La21Mn8C12Sb7 (Fm-3m): calculated and measured properties

Volume. Calculations give 23.86 Å³/atom with r2SCAN. Measurements give 23.32 Å³/atom (295 K, diffraction).